Simulation summary

According to PBEsol, rhombohedral Cu<sub>2</sub>InAlO<sub>4</sub> [R-3m] (remark: without LO-TO splitting) has a top zone-centre optical mode of 748 cm⁻¹.
According to PBEsol, stishovite (silicon dioxide) (remark: without LO-TO splitting) has a top zone-centre optical mode of 927 cm⁻¹. In the lab, it shows a highest zone-centre phonon of 966.2 cm⁻¹ (Raman).
At the SevenNet-l3i5 (machine-learned potential) level, L12 YPt3 [Pm-3m] (remark: without LO-TO splitting) shows a top zone-centre optical mode of 194 cm⁻¹.
At the r2SCAN level, trigonal AgSn<sub>3</sub> [P-3m1] (remark: without LO-TO splitting) shows a top zone-centre optical mode of 113 cm⁻¹.
According to PBEsol, antifluorite rubidium telluride (remark: without LO-TO splitting) has a top zone-centre optical mode of 83 cm⁻¹.
At the PBE level, rock salt strontium telluride [Fm-3m] (remark: without LO-TO splitting) shows a top zone-centre optical mode of 111 cm⁻¹.
At the PBEsol level, orthorhombic ordered Si<sub>0.5</sub>Ge<sub>0.25</sub>Sn<sub>0.25</sub> [Pmm2] (+0.75% (001) biaxial strain) (remark: without LO-TO splitting) shows a top zone-centre optical mode of 440 cm⁻¹.
According to PBEsol, L12 NbRh<sub>3</sub> (remark: without LO-TO splitting) has a top zone-centre optical mode of 222 cm⁻¹.
At the PET-OMAD-S (machine-learned potential) level, trigonal TiSi<sub>3</sub>C<sub>4</sub> [P3m1] (remark: without LO-TO splitting) shows a top zone-centre optical mode of 855 cm⁻¹.
At the PBEsol level, CaZn5 [P6/mmm] (remark: without LO-TO splitting) shows a top zone-centre optical mode of 240 cm⁻¹.
According to PBEsol, cubic NaH (sodium hydride) [Fm-3m] (remark: without LO-TO splitting) has a top zone-centre optical mode of 528 cm⁻¹. Measurements on it find a highest zone-centre phonon of 500.3 cm⁻¹ (powder, zone-centre TO phonon).
At the r2SCAN level, γ-titanium aluminide [P4/mmm] (+1.5% (001) biaxial strain) (remark: without LO-TO splitting) shows a top zone-centre optical mode of 313 cm⁻¹.
According to r2SCAN, tetragonal ordered Hf<sub>0.5</sub>Zr<sub>0.5</sub>C [P4/mmm] (remark: without LO-TO splitting) has a top zone-centre optical mode of 567 cm⁻¹.
At the LDA level, rhombohedral NaHF<sub>2</sub> (sodium hydrogen fluoride) [R-3m] (pressure: 6 GPa) (remark: without LO-TO splitting) shows a top zone-centre optical mode of 2004 cm⁻¹. Experimentally, NaHF2 (R-3m) at ambient pressure has a highest zone-centre phonon of 1500 cm⁻¹ (A2u, HF2 asymmetric stretch, broad band, vibrational and neutron spectroscopy).
According to LDA, hexagonal IrCuAl<sub>2</sub> [P-6m2] (constrained to the AgCuAl<sub>2</sub> lattice) (remark: without LO-TO splitting) has a top zone-centre optical mode of 303 cm⁻¹.
At the PBEsol level, ScInAl2N4 [P4mm] (remark: without LO-TO splitting) shows a top zone-centre optical mode of 759 cm⁻¹.
At the r2SCAN level, cubic tantalum monocarbide (+1.6% (001) biaxial strain) (remark: without LO-TO splitting) shows a top zone-centre optical mode of 563 cm⁻¹.
At the PET-OMAD-S (machine-learned potential) level, zinc blende cadmium telluride (under biaxial strain of +3% in the (001) plane, other dimensions fixed) (remark: without LO-TO splitting) shows a top zone-centre optical mode of 130 cm⁻¹. In the lab, unstrained CdTe (F-43m) shows a highest zone-centre phonon of 141 cm⁻¹ (Raman scattering).
According to PBEsol, Ge3Sn [P-4m2] (remark: without LO-TO splitting) has a top zone-centre optical mode of 254 cm⁻¹.
According to PBEsol, beta-sodium azide (input structure in space group R3m) (remark: without LO-TO splitting) has a top zone-centre optical mode of 2214 cm⁻¹.
At the PBEsol level, rhombohedral ZnGeN<sub>2</sub> (zinc germanium nitride) [R-3m] (under biaxial strain of -3.6% in the (0001) plane, other dimensions fixed) (remark: without LO-TO splitting) shows a top zone-centre optical mode of 692 cm⁻¹. In experiments on unstrained ZnGeN2 (Pna21), the highest zone-centre phonon is 785.9 cm⁻¹ (single crystal, polarized micro-Raman).
According to PBEsol, rhombohedral K<sub>4</sub>BeAs<sub>2</sub> [R-3m] (remark: without LO-TO splitting) has a top zone-centre optical mode of 778 cm⁻¹.
At the PBEsol level, zinc-blende BeSe [F-43m] (remark: without LO-TO splitting) shows a top zone-centre optical mode of 510 cm⁻¹. When BeSe (F-43m) is measured, the highest zone-centre phonon is 501 cm⁻¹ (film, Raman scattering).
According to PBE, B2 HfRu [Pm-3m] (remark: without LO-TO splitting) has a top zone-centre optical mode of 162 cm⁻¹.
According to PBEsol, antiperovskite Ti<sub>3</sub>AlC (remark: without LO-TO splitting) has a top zone-centre optical mode of 709 cm⁻¹.
At the PBEsol level, cubic diamond (carbon) (remark: without LO-TO splitting) shows a top zone-centre optical mode of 1309 cm⁻¹. In experiments on it, the highest zone-centre phonon is 1331 cm⁻¹ (diamond, Raman).
At the PBEsol level, GeC [R-3m] (+3% uniaxial strain along [1-100]) (remark: without LO-TO splitting) shows a top zone-centre optical mode of 949 cm⁻¹.
According to PET-OMAD-S (machine-learned potential), tetragonal TiAlN [I-4m2] (remark: without LO-TO splitting) has a top zone-centre optical mode of 645 cm⁻¹.
At the PET-OMat-S (machine-learned potential) level, hexagonal TiWCo<sub>6</sub> [P-6m2] (remark: without LO-TO splitting) shows a top zone-centre optical mode of 287 cm⁻¹.
According to PBEsol, tetragonal TiCoAg<sub>2</sub> [P4mm] (remark: without LO-TO splitting) has a top zone-centre optical mode of 277 cm⁻¹.
According to vdW-DF-cx, rhombohedral CuGaS<sub>2</sub> (copper gallium disulfide) [R-3m] (remark: without LO-TO splitting) has a top zone-centre optical mode of 422 cm⁻¹. Experiment gives CuGaS2 (chalcopyrite, I-42d) a highest zone-centre phonon of 372 cm⁻¹ (Raman spectroscopy).
At the EAM (force field) level, tetragonal TiWAl<sub>6</sub> [P4/mmm] (remark: doubtful: it relaxed to a cell whose proportions differ from the given one's by over 8%; without LO-TO splitting) shows a top zone-centre optical mode of 286 cm⁻¹.